Simulation summary

crystal	symmetry	functional	result	observed
orthorhombic K2ZnS2	No. 72	r2SCAN+rVV10	absolute value of eQV_zz/h at the zinc nucleus 3.49 MHz; position of the highest-frequency peak in the zinc NQR spectrum 1.03 MHz; EFG V_zz (S) -5.86 ×10²¹ V/m²; EFG asymmetry parameter η at the S site 0.05; absolute value of eQV_zz/h at the sulfur nucleus 9.84 MHz; position of the highest-frequency peak in the sulfur NQR spectrum 4.92 MHz	-
KGdW2O8	C2/c	DFT (r2SCAN)	absolute value of eQV_zz/h at the gadolinium nucleus 379 MHz; position of the highest-frequency peak in the gadolinium NQR spectrum 191 MHz; EFG V_zz (W) 31.2 ×10²¹ V/m²; EFG asymmetry parameter η at the W site 0.80	-
rhombohedral BaMgAg4In2	No. 166	DFT (r2SCAN)	absolute value of eQV_zz/h at the magnesium nucleus 1.49 MHz; position of the highest-frequency peak in the magnesium NQR spectrum 0.448 MHz; EFG V_zz (In) 1.43 ×10²¹ V/m²; EFG asymmetry parameter η at the In site 0.00; absolute value of eQV_zz/h at the indium nucleus 26.7 MHz; position of the highest-frequency peak in the indium NQR spectrum 4.45 MHz	-
CaCu2O4	I41/a	DFT (r2SCAN)	absolute value of eQV_zz/h at the copper nucleus 58.2 MHz; position of the highest-frequency peak in the copper NQR spectrum 29.3 MHz; EFG V_zz (O) -12.1 ×10²¹ V/m²; EFG asymmetry parameter η at the O site 0.79; absolute value of eQV_zz/h at the oxygen nucleus 7.48 MHz; position of the highest-frequency peak in the oxygen NQR spectrum 2.05 MHz	-
hexagonal AuGaGe	No. 186	DFT (r2SCAN)	absolute value of eQV_zz/h at the germanium nucleus 10.8 MHz; position of the highest-frequency peak in the germanium NQR spectrum 1.80 MHz	-
hexagonal Zr2GeN	No. 194	DFT (r2SCAN)	absolute value of eQV_zz/h at the germanium nucleus 86.0 MHz; position of the highest-frequency peak in the germanium NQR spectrum 14.3 MHz; EFG V_zz (N) -0.07 ×10²¹ V/m²; EFG asymmetry parameter η at the N site 0.00; absolute value of eQV_zz/h at the nitrogen nucleus 0.036 MHz; position of the highest-frequency peak in the nitrogen NQR spectrum 0.027 MHz	-
AlB2-type CaGa2	-	DFT (r2SCAN)	absolute value of eQV_zz/h at the gallium nucleus 22.1 MHz; position of the highest-frequency peak in the gallium NQR spectrum 11.0 MHz	CaGa2 (P63/mmc): quadrupole coupling = 18.3 MHz (for Ga, for ⁶⁹Ga, by nuclear magnetic resonance, on a powder)
orthorhombic BaLaAuO3	No. 63	DFT (r2SCAN)	absolute value of eQV_zz/h at the lanthanum nucleus 109 MHz; position of the highest-frequency peak in the lanthanum NQR spectrum 22.6 MHz	-
rhombohedral Ba3La3YSe8	No. 166	r2SCAN+rVV10	absolute value of eQV_zz/h at the lanthanum nucleus 14.0 MHz; position of the highest-frequency peak in the lanthanum NQR spectrum 2.78 MHz; EFG V_zz (Y) 0.52 ×10²¹ V/m²; EFG asymmetry parameter η at the Y site 0.00	-
KUPuCl6	P-31c	r2SCAN+U	absolute value of eQV_zz/h at the chlorine nucleus 6.37 MHz; position of the highest-frequency peak in the chlorine NQR spectrum 3.24 MHz	-
rhombohedral Ba3La3YTe8	No. 166	r2SCAN+rVV10	absolute value of eQV_zz/h at the lanthanum nucleus 6.56 MHz; position of the highest-frequency peak in the lanthanum NQR spectrum 1.38 MHz; EFG V_zz (Y) 0.05 ×10²¹ V/m²; EFG asymmetry parameter η at the Y site 0.00	-
tetragonal Mg2Zr2NiPtZn2	No. 115	DFT (r2SCAN)	absolute value of eQV_zz/h at the zirconium nucleus 6.80 MHz; position of the highest-frequency peak in the zirconium NQR spectrum 1.80 MHz; EFG V_zz (Ni) 0.17 ×10²¹ V/m²; EFG asymmetry parameter η at the Ni site 0.00; absolute value of eQV_zz/h at the nickel nucleus 0.682 MHz; position of the highest-frequency peak in the nickel NQR spectrum 0.341 MHz	-
tetragonal Co2NiCu	No. 99	DFT (r2SCAN)	absolute value of eQV_zz/h at the copper nucleus 0.238 MHz; position of the highest-frequency peak in the copper NQR spectrum 0.119 MHz	-
hexagonal KZnSb	No. 187	r2SCAN+rVV10	absolute value of eQV_zz/h at the zinc nucleus 32.9 MHz; position of the highest-frequency peak in the zinc NQR spectrum 9.88 MHz; EFG V_zz (Sb) -9.98 ×10²¹ V/m²; EFG asymmetry parameter η at the Sb site 0.00; absolute value of eQV_zz/h at the antimony nucleus 131 MHz; position of the highest-frequency peak in the antimony NQR spectrum 39.3 MHz	-
orthorhombic Sc2AlSn2	No. 71	DFT (r2SCAN)	absolute value of eQV_zz/h at the aluminum nucleus 7.86 MHz; position of the highest-frequency peak in the aluminum NQR spectrum 2.23 MHz; EFG V_zz (Sn) 15.3 ×10²¹ V/m²; EFG asymmetry parameter η at the Sn site 0.89	-
rhombohedral CaLa2Co	No. 166	DFT (r2SCAN)	absolute value of eQV_zz/h at the lanthanum nucleus 5.37 MHz; position of the highest-frequency peak in the lanthanum NQR spectrum 1.15 MHz; EFG V_zz (Co) -0.51 ×10²¹ V/m²; EFG asymmetry parameter η at the Co site 0.00; absolute value of eQV_zz/h at the cobalt nucleus 5.22 MHz; position of the highest-frequency peak in the cobalt NQR spectrum 1.12 MHz	-
YbMn2Ge2	I4/mmm	DFT (r2SCAN)	absolute value of eQV_zz/h at the germanium nucleus 43.7 MHz; position of the highest-frequency peak in the germanium NQR spectrum 7.29 MHz	-
orthorhombic RbSm2CuS4	No. 63	DFT (r2SCAN)	absolute value of eQV_zz/h at the copper nucleus 13.3 MHz; position of the highest-frequency peak in the copper NQR spectrum 7.08 MHz	-
orthorhombic Cs2Cu2HfSe4	No. 21	r2SCAN+rVV10	absolute value of eQV_zz/h at the hafnium nucleus 760 MHz; position of the highest-frequency peak in the hafnium NQR spectrum 163 MHz; EFG V_zz (Se) 11.9 ×10²¹ V/m²; EFG asymmetry parameter η at the Se site 0.68	-
tetragonal Ti2Ni9In	No. 123	DFT (r2SCAN)	absolute value of eQV_zz/h at the indium nucleus 25.3 MHz; position of the highest-frequency peak in the indium NQR spectrum 4.22 MHz	-
CaNiC2	Amm2	DFT (r2SCAN)	absolute value of eQV_zz/h at the nickel nucleus 43.9 MHz; position of the highest-frequency peak in the nickel NQR spectrum 22.0 MHz; EFG V_zz (C) -4.14 ×10²¹ V/m²; EFG asymmetry parameter η at the C site 0.65	-
trigonal MgCu2P2	No. 164	DFT (r2SCAN)	absolute value of eQV_zz/h at the copper nucleus 2.48 MHz; position of the highest-frequency peak in the copper NQR spectrum 1.24 MHz; EFG V_zz (P) -3.06 ×10²¹ V/m²; EFG asymmetry parameter η at the P site 0.00	-
tetragonal Y2Sc2BiSb	No. 107	r2SCAN+rVV10	absolute value of eQV_zz/h at the bismuth nucleus 69.2 MHz; position of the highest-frequency peak in the bismuth NQR spectrum 11.5 MHz; EFG V_zz (Sb) 1.23 ×10²¹ V/m²; EFG asymmetry parameter η at the Sb site 0.00; absolute value of eQV_zz/h at the antimony nucleus 16.1 MHz; position of the highest-frequency peak in the antimony NQR spectrum 4.83 MHz	-
trigonal YbMn2Sb2	No. 164	r2SCAN+rVV10	absolute value of eQV_zz/h at the antimony nucleus 4.69 MHz; position of the highest-frequency peak in the antimony NQR spectrum 1.41 MHz	-
rhombohedral Ca3MnCl8	No. 166	r2SCAN+U+rVV10	absolute value of eQV_zz/h at the manganese nucleus 9.60 MHz; position of the highest-frequency peak in the manganese NQR spectrum 2.88 MHz	-
Na2ScPuO6	R-3	r2SCAN+U	absolute value of eQV_zz/h at the scandium nucleus 3.09 MHz; position of the highest-frequency peak in the scandium NQR spectrum 0.661 MHz; EFG V_zz (O) 5.02 ×10²¹ V/m²; EFG asymmetry parameter η at the O site 0.11; absolute value of eQV_zz/h at the oxygen nucleus 3.11 MHz; position of the highest-frequency peak in the oxygen NQR spectrum 0.930 MHz	-
Hf2TiAu	P4/mmm	DFT (r2SCAN)	absolute value of eQV_zz/h at the titanium nucleus 6.31 MHz; position of the highest-frequency peak in the titanium NQR spectrum 1.35 MHz	-
trigonal CdTaSbO6	No. 163	DFT (r2SCAN)	absolute value of eQV_zz/h at the oxygen nucleus 3.98 MHz; position of the highest-frequency peak in the oxygen NQR spectrum 1.10 MHz	-
monoclinic PdZn2	No. 15	DFT (r2SCAN)	absolute value of eQV_zz/h at the zinc nucleus 10.8 MHz; position of the highest-frequency peak in the zinc NQR spectrum 2.87 MHz	-
monoclinic CsScP2Se3S4	No. 5	r2SCAN+rVV10	absolute value of eQV_zz/h at the scandium nucleus 5.98 MHz; position of the highest-frequency peak in the scandium NQR spectrum 1.25 MHz; EFG V_zz (P) 2.57 ×10²¹ V/m²; EFG asymmetry parameter η at the P site 0.20	-
BiGa2AlSe6	C2/c	r2SCAN+rVV10	absolute value of eQV_zz/h at the gallium nucleus 27.0 MHz; position of the highest-frequency peak in the gallium NQR spectrum 13.7 MHz; EFG V_zz (Al) -1.49 ×10²¹ V/m²; EFG asymmetry parameter η at the Al site 0.38; absolute value of eQV_zz/h at the aluminum nucleus 5.29 MHz; position of the highest-frequency peak in the aluminum NQR spectrum 1.55 MHz	-
cubic CaCrF6	No. 225	r2SCAN+U	absolute value of eQV_zz/h at the chromium nucleus 39.2 MHz; position of the highest-frequency peak in the chromium NQR spectrum 19.6 MHz; EFG V_zz (F) 10.9 ×10²¹ V/m²; EFG asymmetry parameter η at the F site 0.36	-